At the r²SCAN level, MgLaPt in C2/m (at 2 GPa) shows an average volume per atom of 24.3 Å³ per atom.
At the HSE06+D3 level, Xe in Im-3m, cubic shows an average volume per atom of 73.1 Å³ per atom.
According to LDA, RuSe2 in P4_2/mnm, tetragonal has an average volume per atom of 19.4 Å³ per atom. Experimentally, RuSe2 (Pa-3) has a volume of 17.41 Å³/atom (diffraction).
According to GGA-PBEsol, Ga4Al3InAs6P2 in Cm, monoclinic has an average volume per atom of 22.8 Å³ per atom.